When rutile WO2 is calculated with WC, the density of states within about 0.2 eV of the Fermi level is 0.285 states/eV per atom.

When Ga2NAs (space group R3m) (+1.5% shear strain between [11-20] and [0001]) is calculated with MACE-MPA-0 (machine-learned potential), the energy relative to the unstrained cell is 0.386 meV/atom and the shear stress is 0.475 GPa.

We ran r²SCAN on W2Mo3 (space group C2/m) and found that its volume is 15.8 Å³/atom.

When MgZn3O4 (space group Cm) (+3% biaxial strain in the (001) plane) is calculated with PW91, the theoretical smallest direct gap is 1.215 eV. In experiments on MgZn3O4 (alloy, P63mc), the band gap is 3.83 eV (film, optical absorption).

We ran optB88-vdW on Sn2Si3C5 (space group P3m1) and found that its energy of formation is 0.38 eV/atom.

When Re3B (space group Cmcm) (-0.5% biaxial strain in the (001) plane) is calculated with GGA-PBEsol, the density of states within about 0.2 eV of the Fermi level is 0.564 states/eV per atom, the energy relative to the unstrained cell is 1.131 meV/atom and the mean in-plane stress, positive in tension is -2.983 GPa.

We ran GGA-PBEsol on TlCl (space group Fm-3m) and found that its mean electronic relative permittivity is 4.210. In experiments on TlCl (CsCl type, Pm-3m), the electronic permittivity is 5.1 (infrared reflectivity oscillator fit).

We ran r²SCAN on GaAlNAs (space group P3m1) (remark: without LO-TO splitting) and found that its top optical phonon is 676 cm-1.

We ran optB88-vdW on WMo3Se8 (space group P-6m2) and found that its theoretical smallest direct gap is 1.173 eV.

When Co4NiSi10 (space group I4/m) (-2.25% biaxial strain in the (001) plane) is calculated with PW91, the density of states within about 0.4 eV of the Fermi level is 0.275 states/eV per atom.

We ran GGA-PBE on HfSiC2 (space group P63mc) and found that its theoretical smallest direct gap is 1.105 eV.

We ran PBE0 on La3Ti2N3O4 (space group I-4m2) (-1.5% biaxial strain in the (001) plane) and found that its theoretical band gap is 3.08 eV.

We ran SCAN on TaNS (space group C2/m) and found that its mean electron mass is 1.25 m_e.

We ran GGA-PBE on Pb4Sn2S4TeSe (space group Amm2) (+0.5% biaxial strain in the (001) plane) and found that its volume is 29.7 Å³/atom.

We ran LAK on Mn3TeO6 (space group R3) and found that its largest spin moment on one atom is 4.503 μB.

When a sheet of Y2Te3 is calculated with HSE06@PBE, the theoretical band gap is 1.95 eV.

When LaVSe4 (space group P2/m) is calculated with PBE+D3(BJ), the lattice constant a is 5.028 Å, the lattice constant b is 3.969 Å, the lattice constant c is 7.482 Å, the density is 5.748 g/cm³, the mean distance to the nearest neighbour is 2.551 Å and the β of the conventional cell is 101.9 °.

We ran vdW-DF2 on AgH4YO4 (space group P2/m) (remark: doubtful: it includes the strain energy of another functional's geometry) and found that its energy of formation is -1.61 eV/atom.

When a two-dimensional (2D) nanosheet of CoCl2 (+0.5% uniaxial strain in its plane, at right angles to a shortest lattice vector) is calculated with PBE+U, the ionization energy is 7.42 eV.

When PdPt3SiGe3 (space group Pm) (+1.6% biaxial strain in the (010) plane, other dimensions held) is calculated with PBE+rVV10L, the density of states within about 0.2 eV of the Fermi level is 0.264 states/eV per atom.

We ran r²SCAN on Zr2SSe3 (space group P3m1) and found that its theoretical smallest direct gap is 1.196 eV.

We ran SCAN on hcp Cd (space group P63/mmc) and found that its theoretical band gap is 0.00 eV. As measured, it has a band gap of 0 eV (a metal, no gap).

When SiSn (space group R3m) is calculated with GGA-PBEsol, the volume is 26.9 Å³/atom.

We ran GGA-PBEsol on In4SbAs3 (space group P-43m) (+2.25% shear strain between [110] and [001]) and found that its theoretical band gap is 0.00 eV.